cubic OsSe2 (Pa-3, cubic)
functional: revPBE
E_form: -0.08 eV per atom
expt.: formation enthalpy -136 kJ/mol (powder, 298 K, torsion effusion decomposition pressures)

wurtzite BeO (P63mc, hexagonal)
functional: HSE06 hybrid DFT
compression modulus: 228 GPa
expt.: bulk modulus 220.1 GPa (adiabatic)